Computed values

According to DFT (PBEsol), Pt2Cu2AsPS4 (Cm) (at 12 GPa) (remark: without LO-TO splitting) has a maximum zone-center phonon frequency (no LO-TO splitting) of 477 1/cm.

At the DFT (PBEsol) level, chalcopyrite MgGeP2 (under +2.25% shear between [100] and [001]) (remark: without LO-TO splitting) shows a maximum zone-center phonon frequency (no LO-TO splitting) of 381 1/cm.

At the r2SCAN meta-GGA level, scheelite-type LuVO4 (remark: without LO-TO splitting) shows a maximum zone-center phonon frequency (no LO-TO splitting) of 843 1/cm. As measured, it has a highest zone-centre phonon of 830 cm⁻¹ (Raman).

At the PET-MAD-S 1.6 (machine-learned potential) level, BaSr3H4As4 (#44) (remark: without LO-TO splitting) shows a maximum zone-center phonon frequency (no LO-TO splitting) of 2371 1/cm.

According to r2SCAN meta-GGA, CdCo2P2 (#139) (+1.5% biaxial strain in (100), no Poisson relaxation) (remark: without LO-TO splitting) has a maximum zone-center phonon frequency (no LO-TO splitting) of 417 1/cm.

According to HSE06 hybrid DFT, RbAu3Si (#160) (+1.5% biaxial strain in (11-20), no Poisson relaxation) (remark: without LO-TO splitting) has a maximum zone-center phonon frequency (no LO-TO splitting) of 288 1/cm.

At the MACE-MPA-0 (machine-learned potential) level, TiGeTe (#129) (remark: without LO-TO splitting) shows a maximum zone-center phonon frequency (no LO-TO splitting) of 260 1/cm.

At the vdW-DF2 level, FeRuRhGe (#216) (remark: without LO-TO splitting) shows a maximum zone-center phonon frequency (no LO-TO splitting) of 188 1/cm.

According to r2SCAN meta-GGA, Cu2Al2SeSTe2 (C2) (+3% uniaxial strain along [010]) (remark: without LO-TO splitting) has a maximum zone-center phonon frequency (no LO-TO splitting) of 380 1/cm.

According to HSE06 hybrid DFT, MoPt5 (Cmmm) (remark: without LO-TO splitting) has a maximum zone-center phonon frequency (no LO-TO splitting) of 187 1/cm.

At the r²SCAN+D3(BJ) level, Y2SSe2 (#166) (lattice fixed to that of Bi2SSe2) (remark: without LO-TO splitting) shows a maximum zone-center phonon frequency (no LO-TO splitting) of 263 1/cm.

At the r2SCAN meta-GGA level, AuBiOTe (P4/nmm) (remark: without LO-TO splitting) shows a maximum zone-center phonon frequency (no LO-TO splitting) of 361 1/cm.